DFT results

[DFT (PBEsol)] PbSb2O6-type calcium metaantimonate (P-31m), (11-20) slab, film thickness 5.3 Å: calculated direct gap E_g,dir = 1.837 eV
[RPBE] w-BN (P63mc), (10-10) surface, 6.6 Å film: calculated direct gap E_g,dir = 4.581 eV; vs lab value: BN (hexagonal (layered), P63/mmc): smallest direct gap = 6.42 eV (film, 300 K, photocurrent excitation spectroscopy)
[DFT-LDA] alpha-germanium monoselenide, two-dimensional (2D) nanosheet, 1L: calculated direct gap E_g,dir = 1.095 eV; vs lab value: GeSe (Pnma): smallest direct gap = 1.52 eV (nanostructure, 4 layers, diffuse reflectance)
[DFT (PBEsol)] magnesium metasilicate (C2/m), (100) slab, film thickness 12.3 Å: calculated direct gap E_g,dir = 4.669 eV; vs lab value: bulk MgSiO3 (enstatite, Pbca): band gap = 8.8 eV (300 K, normal-incidence specular reflectance)
[PBE0@PBE] Mg2SO (P4/mmm), (110) slab, film thickness 19.4 Å: calculated direct gap E_g,dir = 5.100 eV
[PW91] SnGeO4 (P21/c), (010) slab, film thickness 7.0 Å: calculated direct gap E_g,dir = 1.874 eV
[DFT-LDA] rubidium hexaiodoplatinate (Fm-3m), (111) slab, film thickness 19.3 Å: calculated direct gap E_g,dir = 0.361 eV; vs lab value: bulk Rb2PtI6 (Fm-3m): optical gap = 1.33 eV (powder)
[RPBE+D3] Si3C2Ge (Imm2), (100) surface, 9.6 Å film: calculated direct gap E_g,dir = 0.675 eV
[PBE0@PBE] MgZnO2 (R3m), (11-20) surface, 8.1 Å film: calculated direct gap E_g,dir = 4.548 eV; vs lab value: MgZnO2 (alloy, P63mc): band gap = 4.5 eV (film)
[HSE06 hybrid DFT] TiSiC2 (P3m1), (11-20) slab, film thickness 4.9 Å: calculated direct gap E_g,dir = 1.294 eV
[SCAN] tungsten trisulphide (P4/ncc), two-dimensional (2D) nanosheet, 1L: calculated direct gap E_g,dir = 1.276 eV
[HSEsol] ZrTiO4 (P21/m), (010) surface, 3.8 Å film: calculated direct gap E_g,dir = 5.699 eV; vs lab value: bulk ZrTiO4 (alloy, Pbcn): band gap = 3.65 eV (diffuse reflectance at room temperature)
[DFT (PBE)] Si2GeN4 (P21/m), (010) slab, film thickness 4.4 Å: calculated direct gap E_g,dir = 0.760 eV
[PBE+D3] InAlO3 (R3c), (11-20) slab, film thickness 10.4 Å: calculated direct gap E_g,dir = 1.725 eV
[DFT (PBEsol)] Cu3In2AlO6 (C2/m), (100) slab, film thickness 5.1 Å: calculated direct gap E_g,dir = 1.134 eV
[rev-vdW-DF2] HZO (Pc), (010) slab, film thickness 5.2 Å: calculated direct gap E_g,dir = 3.909 eV